First-principles data

Compound & Space group & Theory & Result & measured \\
\hline
Ni3MnO4 & R-3m & r2SCAN+U & average volume per atom 9.6 Å3/atom & - \\
orthorhombic ZnLaRbTe$_3$ & Cmcm & r2SCAN+rVV10 & average volume per atom 36.2 Å3/atom & - \\
CaFeMo2O8 & Immm & r2SCAN+U & crystallographic density D$_x$ 2.84 g cm⁻³; signed distance to the hull of all other phases (positive above) 243 meV per atom & - \\
monoclinic TcTiO$_4$ & P2$_1$/c & r2SCAN+U & maximum local magnetic moment 1.59 Bohr magnetons; μ$_{0M}$ 0.00 T; energy gain of the FM state over the most stable alternative spin configuration -114 meV per magnetic atom & - \\
hexagonal Al$_3$LaCa$_2$Si$_3$ & P$\bar{6}$2m & r²SCAN & E$_f$ -0.54 eV/atom & - \\
triclinic V$_{10}$K$_5$O$_4$F$_{17}$ & P1 & r2SCAN+U & maximum local magnetic moment 2.25 Bohr magnetons; μ$_{0M}$ 0.00 T & - \\
triclinic Si$_3$H$_3$OBr$_7$·2H$_2$O & P1 & r²SCAN & E$_f$ -0.90 eV/atom & - \\
tetragonal Sn$_3$Pd$_2$Mn & P$\bar{4}$m2 & r²SCAN & average volume per atom 21.3 Å3/atom & - \\
trigonal Bi$_3$IrRh$_2$Hf$_3$ & P3m1 & GGA-PBE & net spin moment 0.00 μ_B/atom & - \\
rhombohedral In$_4$SmTe$_5$ & R$\bar{3}$m & r²SCAN & crystallographic density D$_x$ 6.35 g cm⁻³; signed distance to the hull of all other phases (positive above) 82 meV per atom; DOS at E$_F$ 0.39 per eV per atom & - \\
orthorhombic SrLu$_2$O$_4$ (strontium lutetium oxide) & Pnma & GGA-PBEsol & crystallographic density D$_x$ 8.70 g cm⁻³ & - \\
trigonal Mg$_3$Nd$_2$Te$_5$ & P$\bar{3}$m1 & r2SCAN+rVV10 & E$_f$ -1.25 eV/atom & - \\
tetragonal PaTlK$_2$Te$_4$ & I$\bar{4}$2m & r2SCAN+rVV10 & net spin moment 0.00 μ_B/atom & - \\
cubic aluminium fluoride & - & r²SCAN & average volume per atom 11.6 Å3/atom & AlF3 (R-3c): volume = 10.90 Å³/atom (diffraction) \\
rhombohedral PdNa$_2$Br$_6$ & R$\bar{3}$ & r2SCAN+rVV10 & E$_f$ -0.97 eV/atom & - \\
tetragonal Hg$_2$Na$_3$ & P4$_2$/mnm & GGA-PBE & E$_f$ -0.23 eV/atom & formation enthalpy = -86.4 kJ/mol, or -0.179 eV per atom (at 291 K) \\